Calculated properties

* YMoAlC [I4mm, No. 107]: r2SCAN average volume per atom 16 Å^3/atom
* MgMn2Al [Fm-3m]: r2SCAN average volume per atom 16 Å^3/atom
* Mn11Pb2As6 [P-3m1, No. 164]: r2SCAN average volume per atom 19 Å^3/atom
* BaSnMoO6 [P-1, No. 2]: r2SCAN average volume per atom 15 Å^3/atom
* MgBeSe2 [Pna21]: r2SCANh average volume per atom 21 Å^3/atom
* Li2Si2O5·10H2O [C2]: r2SCAN+rVV10 average volume per atom 7 Å^3/atom
* MoAl4C3 [P3m1]: r2SCAN average volume per atom 12 Å^3/atom
* Cs4Er2InGaBr12 [P-1, No. 2]: r2SCAN+rVV10 average volume per atom 38 Å^3/atom
* Al2TiS4 [P3m1, No. 156]: r2SCAN+rVV10 average volume per atom 18 Å^3/atom
* Lu2SnO4 [P212121]: r2SCAN+rVV10 average volume per atom 14 Å^3/atom
* tetragonal zirconia: HSE06 average volume per atom 11 Å^3/atom; vs expt.: volume 11.13 Å³/atom (diffraction)
* Bi2B6O9 [C2, No. 5]: r2SCAN+rVV10 average volume per atom 14 Å^3/atom
* ZrNiCu2 [C2, No. 5]: r2SCAN average volume per atom 14 Å^3/atom
* PdTe4 [R-3m]: r2SCAN+rVV10 average volume per atom 27 Å^3/atom
* Cu5SeS4 [P-1, No. 2]: r2SCAN+rVV10 average volume per atom 17 Å^3/atom
* TiVO3 [R-3, No. 148]: r2SCAN+U average volume per atom 10 Å^3/atom
* NbMoSn2 [P2/c]: r2SCAN average volume per atom 26 Å^3/atom
* TaMoC2 [R-3m, No. 166]: r2SCAN average volume per atom 11 Å^3/atom
* Y2MgZrSe6 [Fdd2], no spin: r2SCAN+rVV10 average volume per atom 26 Å^3/atom
* MgIn2Ga [P6_3/mmc, No. 194]: r2SCAN average volume per atom 24 Å^3/atom
* SrLaAl [P2/m, No. 10]: r2SCAN average volume per atom 37 Å^3/atom
* L12 Pd3Sn [Pm-3m, No. 221]: r2SCAN average volume per atom 16 Å^3/atom; vs expt.: volume 15.71 Å³/atom (diffraction)
* BiCoGeO5 [P2_1/c, No. 14]: r2SCAN+U+rVV10 average volume per atom 11 Å^3/atom
* CoSnF4 [P2_1/c, No. 14]: r2SCAN+U+rVV10 average volume per atom 14 Å^3/atom
* Ca2PtP4 [P2_1/c, No. 14]: r2SCAN average volume per atom 20 Å^3/atom
* Y2RuO6 [P2_1/c, No. 14]: r2SCAN average volume per atom 12 Å^3/atom
* Ca5CAs2 [Pmc21]: r2SCAN+rVV10 average volume per atom 25 Å^3/atom
* SrMgTe2 [I-42d, No. 122]: HSE06 average volume per atom 37 Å^3/atom
* SrHfPtAu2 [C2/m, No. 12], NSP calculation: r2SCAN average volume per atom 23 Å^3/atom
* Ba2OsO3N [Immm, No. 71]: r2SCAN average volume per atom 15 Å^3/atom
* CuGe3 [P-3m1, No. 164]: r2SCAN average volume per atom 20 Å^3/atom
* Al2GeTe [I-42d]: r2SCAN+rVV10 average volume per atom 26 Å^3/atom